Task: estimate the PBE+D3 result for RbLaO2 (R-3m) (remark: doubtful).
Answer: harmonic average of the effective mass of holes over crystal directions 1.305 m₀

Task: estimate the DFT-LDA result for Al (Fm-3m).
Answer: DOS near EF (about ±0.2 eV) 0.387 states/eV per atom and average vF 15.03 10⁵ m/s

Q: What does PET-OMAD-S (machine-learned potential) give for CuInSn2P4 (I-4)?
A: The Hill-averaged shear modulus GH is 30.99 GPa, the E_Hill is 81.22 GPa, the single-crystal elastic constant C11 is 97.06 GPa, the single-crystal elastic constant C12 is 58.12 GPa, the single-crystal elastic constant C13 is 58.73 GPa and the single-crystal elastic constant C33 is 98.06 GPa.

Task: estimate the B3LYP result for rhombohedral KNbO3.
Answer: theoretical minimum direct band gap 5.064 eV

Q: What does GFN1-xTB (tight binding) give for rock salt GeC (Fm-3m)?
A: The DOS near EF (about ±0.2 eV) is 0.469 states/eV per atom, the average vF is 5.410 10⁵ m/s, the Hill-averaged shear modulus GH is 106.6 GPa, the E_Hill is 262.9 GPa, the single-crystal elastic constant C11 is 291.3 GPa and the single-crystal elastic constant C12 is 100.7 GPa.

Task: estimate the EAM (force field) result for TiCu (P-6m2) (remark: doubtful: it relaxed to a cell whose proportions differ from the given one's by over 8%).
Answer: bulk elastic modulus 97 GPa

Q: What does SevenNet-l3i5 (machine-learned potential) give for Ag3Ni2In (P-6m2) (biaxially strained by +1% in the (0001) plane)?
A: The atomic volume is 17 Å³/atom.

Q: What does GGA-PBE give for GaAlNP (Pmm2) (+1% biaxial strain in the (001) plane)?
A: The longest P–neighbour distance in the first coordination sphere is 2.324 angstrom and the relative change in the (001) interplanar spacing is -1.070 %.

Q: What does HSE06@PBE give for Ga5AlN6 (R3) (biaxially strained by -1.6% in the (0001) plane)?
A: The theoretical band-gap energy is 3.7 eV.

Task: estimate the GGA-PBE result for Ga5SbAs4 (R3m).
Answer: atomic volume 25 Å³/atom

Q: What does GGA-PBE give for SnGeSi2O8 (P1) (+0.8% uniaxial strain parallel to [001])?
A: The longest Sn–neighbour distance in the first coordination sphere is 1.963 angstrom and the mean transverse strain ε_trans is -0.183 %.

Task: estimate the DFT-LDA result for WC-type NbN (P-6m2) (biaxially strained by -2.4% in the (10-10) plane).
Answer: DOS near EF (about ±0.2 eV) 0.129 states/eV per atom

Task: estimate the PBEsol+D3 result for PbGe5C6 (P3m1) (lattice fixed to that of PbSi5C6).
Answer: average electron effective mass 0.40 m₀

Task: estimate the DFT-LDA result for LaYPt4Pb4 (P4mm) (remark: doubtful: it includes the strain energy of another functional's geometry).
Answer: E_form -0.5 eV atom⁻¹

Task: estimate the MACE-MPA-0+D3(BJ) (machine-learned potential) result for YGa2AlO6 (R3) (remark: without LO-TO splitting).
Answer: highest phonon wavenumber at q = 0 (without LO–TO splitting) 704 1/cm

Task: estimate the GGA-PBEsol result for MnFe3B4 (Pm) (biaxially strained by -1% in the (001) plane).
Answer: net magnetization 0.7 μB per atom

Q: What does GGA-PBEsol give for BaPd2PSb (P4mm)?
A: The single-crystal elastic constant C44 is 29.64 GPa.

Q: What does rev-vdW-DF2 give for CuGe2SnO5 (P3m1) (biaxially strained by +0.5% in the (0001) plane)?
A: The a-axis length is 3.190 angstrom, the lattice parameter c is 15.13 angstrom, the crystallographic density Dx is 5.076 g cm⁻³, the mean NN distance is 2.026 angstrom, the smallest first-neighbour distance of oxygen is 1.842 angstrom and the longest O–neighbour distance in the first coordination sphere is 2.120 angstrom.

Q: What does GGA-PBEsol give for Ba2BiNbO6 (P4/mmm)?
A: The crystallographic density Dx is 7.186 g cm⁻³, the mean NN distance is 2.241 angstrom, the a-axis length is 4.270 angstrom, the lattice parameter c is 8.524 angstrom and the Nb-site bond length averaged over the 2 nearest neighbours is 1.915 angstrom.

Task: estimate the r²SCAN result for Nb4WSi5 (R-3m) (on the lattice of Hf4WSi5).
Answer: mean NN distance 2.613 angstrom and Nb-site bond length averaged over the 6 nearest neighbours 2.655 angstrom

Q: What does rVV10 give for ZrHf2SSe5 (P3m1) (+0.5% uniaxial strain along [0001])?
A: The atomic volume is 25 Å³/atom.

Q: What does r²SCAN give for SrZn2PAs (P4mm)?
A: The theoretical band-gap energy is 0.5 eV.

Task: estimate the r²SCAN result for Ta3VO10 (Pm) (at p = 5 GPa).
Answer: harmonic average of the effective mass of holes over crystal directions 2.554 m₀

Task: estimate the GGA-PBEsol result for α-Sn (Fd-3m) (biaxially strained by +0.75% in the (001) plane) (remark: without LO-TO splitting).
Answer: highest phonon wavenumber at q = 0 (without LO–TO splitting) 180 1/cm
Experimentally, Sn (diamond cubic (alpha-Sn), Fd-3m) has a highest zone-centre phonon of 198 cm⁻¹ (film, 300 K, Raman spectroscopy).

Q: What does HSE give for a 2D form of AgBr (lattice fixed to that of AgI)?
A: The IP is 7.2 eV.

Task: estimate the PET-OMAD-S (machine-learned potential) result for MgCd7Se3Te5 (Cm).
Answer: lowest Γ-point phonon frequency excluding acoustic modes (imaginary reported as negative) 26.08 1/cm

Task: estimate the GGA-PBE result for TiSiC2 (P63mc) (+1.6% uniaxial strain along [0001], other dimensions held).
Answer: theoretical minimum direct band gap 1.010 eV

Q: What does PBE+D3(BJ) give for TiZrS4 (P-3m1)?
A: The E_form is -1.5 eV atom⁻¹.

Q: What does r²SCAN give for Na2CO3 (C2/m) (biaxially strained by +0.75% in the (001) plane)?
A: The atomic volume is 11 Å³/atom.
Experimentally, unstrained Na2CO3 (C2/m) has a volume of 11.39 Å³/atom (110 K, diffraction).

Task: estimate the optB88-vdW result for NbMo2TaS8 (Imm2).
Answer: E_form -1.2 eV atom⁻¹

Q: What does DFT-LDA give for Ta5C2N3 (R-3m) (at p = 8 GPa)?
A: The DOS near EF (about ±0.2 eV) is 0.360 states/eV per atom.

Q: What does HSE06@PBE give for Cs4BiTaF12 (P-3m1)?
A: The theoretical band-gap energy is 4.6 eV.